Calculated properties

DFT-PBE gives the (11-20) surface of NaMoO2 [R-3m] (4.2 Å film) a work function of 2.4 eV.

DFT-r2SCAN gives a (100) film of LaSbTe (about 9 Å thick (on the ordered crystal's own axes), with P for the outermost Te) a work function of 4.4 eV.

DFT-PBE predicts that orthorhombic Cr1 Ge2 Si2 W1 (010) [Amm2] (4.6-Å-thick slab) (remark: doubtful) has a mean distance to the nearest neighbour of 2.469 Å, a distance between the film's outermost nuclei of 2.908 Å and a shortest distance between two atoms of 2.354 Å.

MS2 gives rhombohedral Mg1 N2 Si1 [R-3m] (remark: doubtful: it includes the strain energy of another functional's geometry) a formation energy of -1.0 eV/atom.

DFT-PBE predicts that orthorhombic hafnium titanium silicide HfTiSi4 (010) [Amm2] (7.2-Å-thick slab) has a mean distance to the nearest neighbour of 2.501 Å, a distance between the film's outermost nuclei of 6.040 Å and a shortest distance between two atoms of 2.373 Å.

DFT (LDA) gives orthorhombic hafnium niobium oxide HfNbO4 [Pmmn] (remark: doubtful: it includes the strain energy of another functional's geometry) a formation energy of -3.4 eV/atom.

HSE06@PBE gives the (11-20) surface of LaYO3 [P3m1] (9.5 Å film) a theoretical smallest direct gap of 4.420 eV.

DFT-PBE gives Bi2Te3-type In2Te3 (11-20) (8.6-Å-thick slab) a surface energy of 0.2 J/m2.

DFT-r2SCAN predicts that monoclinic Ba4 Ge2 S1 Se4 Te3 [Pm] has an electron effective mass of 0.49 m_e.

DFT-r2SCAN predicts that orthorhombic platinum palladium silicide PtPdSi2 [Pmn2_1] has a lattice constant a of 3.563 Å, a lattice constant b of 5.578 Å, a lattice constant c of 6.015 Å, a density of 9.934 g/cm³, a mean distance to the nearest neighbour of 2.424 Å and a shortest distance between two atoms of 2.412 Å.

r2SCAN+D3(BJ) predicts that a neutral O interstitial in Sb2SeTe2 [P1] (30-atom cell) has a largest shift of a host atom of 0.563 Å.

PBE0@PBE gives Al substituting for Y (site 1 of 2) in Y2TaNbO8 [C2] (1 in 4) a theoretical widest gap near the Fermi level of 6.145 eV and a theoretical gap between filled and empty levels of 6.145 eV.

PET-OMAD-S (machine-learned potential) gives trigonal In3 P1 Sb2 [P3m1] an elastic constant C44 of 18.38 GPa.

DFT (LDA) predicts that an isolated sheet of monoclinic molybdenum telluride MoTe2 [P2_1/m] (1-layer-thick film) has a work function of 4.7 eV. In the lab, MoTe2 (1T' (monoclinic), P21/m) shows a work function of 4.5 eV (film, UPS).

DFT (LDA) predicts that orthorhombic yttrium scandium indium nitride YScIn2N4 [Pmm2] has a theoretical widest gap near the Fermi level of 1.370 eV and a theoretical gap between filled and empty levels of 1.370 eV.

PET-OMat-S (machine-learned potential) gives the (001) surface of CoPtNi [P2/m] (19.2 Å film) a surface energy of 1.4 J/m2.